amorphous In-Ga-Zn oxide (In:Ga:Zn = 1:3:6), O atom (bonded to 1 Ga and 3 Zn at 1.90 to 2.02 Å), defect-free, quenched sample 4
functional: r2SCAN with semicore states
remark: such values missed their lab check; a learned potential made the glass
C_Q(¹⁷O): -2.49 MHz

Si(100)-(2×1):H with one H per dimer atom, etch step (*O)2(*SiH)SiF + HF(g) + H2O(g) → (*O)(*SiH)SiF2 + *OH + H2O(g) (HF breaking the Si-O back bond, with H2O as the proton's relay; O inserted in two of its back bonds), cell area 1.18 nm²
functional: r2SCAN+rVV10
remark: not checked against measurements
pre-reaction coadsorption energy of the two molecules (negative values indicate binding): -0.91 eV
reaction energy from separated reactants to separated products: -0.62 eV
ΔE_rxn from isolated reactants to adsorbed products (before desorption): -0.95 eV
desorption energy E_des of the volatile product: 0.33 eV

peroxide center from intrinsic hole trapping (q = +2) in amorphous indium-gallium-zinc oxide with a metal atom ratio of 4:2:3, on atoms at most a few Å from an O site at the VB maximum, starting bond distances to Zn/In/In = 1.90/2.04/2.17 Å, E_C − E_F = 0, ref. perfect film
functional: hybrid DFT (HSE06)
remark: a learned potential made the glass; not checked against measurements, and a related check on crystals missed; one site in one model
charged-state formation energy (q = +2): 2.22 eV

substrate-free HfO2 film with a thickness of 6 cation layers, cut parallel to the (100) plane of the polar Pca21 crystal, polarization axis c, 1×2 in-plane supercell, no surface passivation, 2 Hf replaced by Y plus 1 O vacancy per 51 Å², substitution one cation layer below the outermost
functional: PBEsol on r2SCAN+rVV10 geometries
remark: not checked against measurements
doping reaction energy (reactant: bixbyite Y2O3, by-product: monoclinic HfO2): 0.449 eV per Y
doping-induced change in the vacuum level difference (dopant-side surface minus opposite surface): -0.49 eV

HCOO adsorbed on F-precovered Mo(110) with 7.1 F atoms per nm², supercell area of 1.12 nm²
functional: rev-vdW-DF2
remark: this method missed its lab check on clean surfaces; the layer rearranges into a higher form than its reference, and a lower one may exist
formation energy referenced to gas-phase H2O, CH4 and H2: 0.24 eV
change in adsorption energy relative to the clean surface (positive = weaker binding): 0.39 eV

amorphous HfO2 with 6.7 OH per 100 Å² of surface, reaction [C5H7O2]* + HfCp2Cl2 → Cl* + [C5H7O2]Hf(C5H5)2Cl* (HfCp2Cl2 = dichlorobis(cyclopentadienyl)hafnium) at a full inhibitor layer of acetylacetone (enol) (bound by Hacac + OH* → C5H7O2* + H2O; 3.3 per nm²), less one molecule per cell,, surface cell area 1.19 nm²
functional: rev-vdW-DF2//r2SCAN+rVV10
remark: not checked against measurements; one patch of a glass that a learned potential made
E_TS − E(separated reactants): 0.61 eV
E_a from the adsorbed state: 1.20 eV
reaction energy before product desorption, relative to the separated reactants: 0.15 eV

a free-standing (101) film of 5 cation layers cut from tetragonal (P42/nmc) ZrO2, indexed on a 3.6 × 3.6 × 5.2 Å cell, at -1.5% biaxial strain, bare
functional: PBEsol on r2SCAN+rVV10 geometries
remark: not checked against measurements
specific surface energy (mean of both faces, relative to the equally strained crystal): 1.08 J m-2
formation energy from unstrained monoclinic (P21/c) bulk: 382.7 meV per cation
ΔE_bulk of the parent crystal at the same strain vs. the strain-free m-phase (P21/c): 83.9 meV per cation
magnitude of the vacuum-level offset between the two faces: 0.00 eV

bare bixbyite In2O3(111) surface, ligand transfer O* + SF4 → O-SF3* + F*, which hands F to a top In atom (originally bonded to 5 O), 1.78 nm² supercell
functional: transition-state theory on rev-vdW-DF2//r2SCAN+rVV10
remark: not checked against measurements; a lower path may exist; the ligand ends on another atom
log10 k (k in s⁻¹) at 150 °C, starting from the adsorbed state: 10.5
log10 k (k in s⁻¹) at 250 °C, starting from the adsorbed state: 10.9
log10 k (k in s⁻¹) at 350 °C, starting from the adsorbed state: 11.1

amorphous Al2O3 with 7.2 OH per 100 Å² of surface, reaction O-H* + MoCl5 → O-MoCl4* + HCl at a full inhibitor layer of acetylacetone (enol) (bound by Hacac + OH* → C5H7O2* + H2O; 3.6 per nm²), less one molecule per cell,, 10 Pa gas pressure, 1.11 nm² cell
functional: transition-state theory on optB88-vdW//r2SCAN+rVV10
remark: not checked against measurements; from a constrained structure, not a true saddle; one patch of a glass that a learned potential made; the slab has a lower form; the top may be a constrained point on the way into the layer; with estimated vibrations
Arrhenius activation energy referenced to the adsorbed state at 400 °C: 0.46 eV
log10 k_fwd (k_fwd in s⁻¹, adsorbed reactant) at 400 °C: 6.9
log10 of the fraction of impinging molecules that react at 400 °C: -3.9

S substituting for Si at the coincidence interface of Si-terminated NiSi2(111) with Ti-terminated TiN(111), one solute per 0.88 nm² of interface, lattice-matched at 7:12 surface cells with a 10.9° twist, mismatch strain of -2.8% and -2.8% taken up by TiN
functional: DFT (r2SCAN)
remark: this method missed its lab check; an idealized interface, with no sites tried inside the TiN; the conductor would break within itself first
Δ(2γ_int) per solute atom in the Rice-Wang model, solute on the NiSi2 fracture surface (negative = embrittling): -0.10 eV
W_sep(segregated) − W_sep(clean) per unit area, solute on the NiSi2 fracture surface: -0.02 J m-2

reaction CH4* → CH3* + H* on Si-terminated ZrSi2(021) (axes c < a < b)
functional: optB88-vdW//rev-vdW-DF2
remark: not checked against measurements
ΔE of reaction with adsorbates at infinite separation: -0.72 eV

RuCl3 adsorbed on Al-terminated RuAl(100)
functional: detailed balance with unit sticking on r2SCAN+rVV10//rev-vdW-DF2
remark: the same calculation in rev-vdW-DF2 missed its lab check on binding energies; a bond is so stretched that an adsorbate may be little more than its pieces; some starts fell apart, so it may be short-lived
base-10 logarithm of the desorption rate constant in s⁻¹ at 200 °C: -40.4
base-10 logarithm of the desorption rate constant in s⁻¹ at 300 °C: -30.3
base-10 logarithm of the desorption rate constant in s⁻¹ at 400 °C: -23.1

short-circuited Pt(001)/PbTiO3(001)/Pt(001) capacitor with a tetragonal P4mm film, 17 cation planes thick, ending in PbO, fcc Pt strained to fit the film, single domain, with Ba in place of all the outermost cations at its top interface, at the top electrode
functional: RPBE on r2SCAN+rVV10 geometries
remark: the same calculation in r2SCAN+rVV10 missed its lab check; carriers spilled into the film in r2SCAN+rVV10, so barriers and fields reflect a pinned band edge, not the interface; an interface reacted; includes any change in the interface's bonding
n-type Schottky barrier for P away from the electrode relative to P toward it: 1.47 eV

Ru(0001), with a quarter layer of O in hcp hollows (2×2), reaction Ru(tmm)(CO)3 → C7H5O3Ru* + H* (by C-H scission, on the surface's metal atoms; Ru(tmm)(CO)3 = tricarbonyl(trimethylenemethane)ruthenium), 1.01 nm² cell
functional: r2SCAN+rVV10
remark: this method missed its lab check on barriers
E_a from the adsorbed state: 1.26 eV
E_TS − E(separated reactants): -2.12 eV

methylated a-SiO2 (SiOCH model) with 2.8 Si-CH3 and 1.4 OH per nm², bis(2,4-dimethylpentadienyl)ruthenium adsorbed on a full inhibitor layer of (dimethylamino)trimethylsilane (bound by SiMe3(NMe2) + H* → SiC3H9* + C2H7N; 0.7 per nm²), surface cell area 1.45 nm²
functional: rev-vdW-DF2//r2SCAN+rVV10
remark: not checked against measurements; one patch of a glass that a learned potential made; the slab may have a lower form
E_ads of the molecule (negative = bound): -0.62 eV

cyclo[CH2CH2CH2CHCH]* + * → cyclo[CH2CH2CHCHCH]* + H* on CoAl(110) (Al/Co-terminated)
functional: RPBE//rev-vdW-DF2
remark: not checked against measurements
ΔE of reaction with adsorbates at infinite separation: -0.04 eV

a polycrystalline C11b MoSi2 interconnect line with a 1 nm nonconducting liner, trench twice as deep as wide, 295 K, diffuse walls, no grain boundaries
functional: PBEsol + a Boltzmann-Landauer line model
remark: not checked against measurements; some of the line model's inputs missed their lab checks
R_line per unit length at trench CD = 12 nm: 2360 Ω/μm

ZnO (P63mc) with H on 2.78% of the O sites (1.2×10²¹ cm⁻³), periodic array of neutral dopants, at the undoped r2SCAN lattice, site symmetry 3m, no spin-orbit coupling
functional: HSE06 on r2SCAN geometries
remark: not checked against measurements; another form is close in energy, and other methods may prefer it
Fermi-surface band velocity as a fraction of the undoped band's, corrected for folding by the dopant superlattice: 0.88
retained spectral weight (unfolded band, Fermi surface): 86 %
H-projected weight of the band at E_F: 0.8 %
band weight on replaced host atom (undoped, at FS): 1.5 %

a-In–Ga–Zn–O with cation ratio In:Ga:Zn = 1:2:1, O atom (bonded to 1 In and 2 Ga; 3.36 Å from the defect) at an O vacancy (charge 0; the missing O was bonded to 3 Ga; nearest metals Ga at 1.5 Å, Ga at 1.7 Å, Ga at 2.6 Å, Ga at 3.4 Å and Zn at 3.4 Å)
functional: DFT (r2SCAN)
remark: not checked against measurements; a learned potential made the glass; with the core hole its sign may differ
initial-state O 1s core-level binding energy shift relative to the O average in the defect-free film: 0.23 eV
initial-state O 1s core-level shift (CLS) from the same atom's binding energy in the pristine structure: 0.21 eV

H-terminated AlN(0001) apart from the reaction site, reaction NH2* + H* → NH* + H2(g) (elimination from an adsorbed fragment; the group's H leaves with the other site's H) at two neighbouring top atoms (Al-NH2 and Al-H), θ(H) = 3/4, in-plane cell area 1.00 nm²
functional: transition-state theory on HSE06-D3(BJ)//r2SCAN+rVV10
remark: not checked against measurements; the surface rearranged as it relaxed
log10 of the rate coefficient for crossing the barrier, in s⁻¹, at 1100 °C: 8.0
log10 of the rate coefficient for crossing the barrier, in s⁻¹, at 1350 °C: 8.8
log10 of the rate coefficient for crossing the barrier, in s⁻¹, at 1600 °C: 9.4

bare W(110), butanethiol adsorbed, 1.13 nm² cell, gas at 10 Pa
functional: transition-state theory on optB88-vdW//r2SCAN+rVV10
remark: not checked against measurements
log₁₀ of the equilibrium fractional surface coverage of the undissociated molecule at 250 °C, reactions excluded: 0.0

gas-phase dissociation ReO2Me → ReO2 + CH3
functional: ωB97M-V//ωB97X-D3(BJ)
remark: not checked against measurements
bond dissociation energy (BDE) at 0 K: 3.47 eV

amorphous InGaZnO4, hydroxyl's O at interstitial H (charge -1; with two electrons trapped on metals)
functional: LAK ΔSCF on r2SCAN geometries
remark: a learned potential made the glass; some sites may ionize in a larger cell; some sites aren't minima in HSE06; most sites include a lasting rearrangement of the glass; most sites are probably less stable than at charge +1
1-standard-deviation spread of the O 1s XPS chemical shift over 63 sites: 0.47 eV

a-In–Ga–Zn–O with cation ratio In:Ga:Zn = 3:1:2, In atom (bonded to 7 O at 2.06 to 2.45 Å), sample 1, generated by quenching, no defect introduced
functional: DFT (r2SCAN)
remark: such values missed their lab check, which had only other elements; a learned potential made the glass
indium-115 quadrupolar coupling C_Q: -286 MHz
quadrupolar asymmetry parameter η_Q: 0.10

GaAs (F-43m) with Si on 6.25% of the As sites (1.4×10²¹ cm⁻³), periodic array of neutral dopants, at the undoped r2SCAN lattice, no spin-orbit coupling
functional: HSE06 on r2SCAN geometries
remark: this method missed its lab check
calculated energy gap change of the dopant-free host with an equal number of holes in a homogeneous neutralizing background: -0.024 eV
blue shift of the absorption edge of the undoped host at the same hole concentration in jellium: 0.633 eV
hole optical effective mass (undoped host, same hole concentration, jellium background): 0.429 m_0
unscreened plasma energy of the undoped host at the same hole concentration with a jellium background: 2.10 eV

Ti_3 on TiN(111) whose next N layer is fully replaced by O, no reaction with the surface
functional: r2SCAN+rVV10
remark: this method missed its lab check; its magnetic state differs between methods; an idealized termination
energy of the heaped or upright form less the flat-lying form: 1.94 eV

P21/c monoclinic phase of HfO2 with Ti dopants occupying 12.5% of cation sites, epitaxially strained to the (111) plane of the polar phase at -2% biaxial strain, in its own lowest-energy orientation, single Hf28Ti4O64 SQS
functional: r2SCAN+rVV10
remark: the monoclinic phase is strongly distorted
effective coordination number around Ti: 5.4
average bond length of Ti: 1.971 Å
effective coordination number around Hf: 6.4
average bond length of Hf: 2.102 Å
effective coordination number around O: 3.2
average bond length of O: 2.088 Å

(B, Y)-codoped w-AlN with B on 16.7% and Y on 16.7% of cation sites, stress-free, Al32B8Y8N48 SQS supercell, one configuration
functional: hybrid DFT (HSE06)
remark: this method missed its lab check
calculated E_gap (counting any defect levels): 3.47 eV

H2PO4⁻-mediated Si–N bond breaking in the Si(NH2)3-NHSiH3 cluster model of silicon nitride in water, 1 M etchant, 3 more waters treated explicitly, associative channel
functional: ωB97M-V/C-PCM//B3LYP-D4
remark: this method missed its lab check; probably overstates the barrier, as another protonated group would leave first; ωB97M-V's Si-N barriers are far below those from measured etch rates
Gibbs free energy of activation ΔG‡ at 25 °C for the greatest climb from the reactants or any previously reached minimum (whether or not on the path): 44.9 kJ/mol
log10 of the Eyring rate constant per bond (s⁻¹) at 25 °C and 1 M etchant: 4.9

LaPd2Ga3 in P6/mmm
functional: DFT (r2SCAN)
lattice parameter a: 5.434 Å
c lattice constant: 4.301 Å
expt.: a = 5.444, c = 4.276 Å (diffraction)

(Be, Sn)-codoped w-GaN with Be on 8.33% and Sn on 8.33% of cation sites, stress-free, Ga40Be4Sn4N48 SQS supercell, one configuration
functional: DFT (r2SCAN)
remark: not checked against measurements
ε_11^S (static, ⊥ c): 10.20
static dielectric tensor component ε_33 at fixed strain: 11.46

Pt interstitial inside the layer of free-standing monolayer 2H-MoS2
functional: rev-vdW-DF2
remark: the same atoms are lower as another defect; not checked against measurements
neutral defect formation energy referenced to fcc Pt: 7.21 eV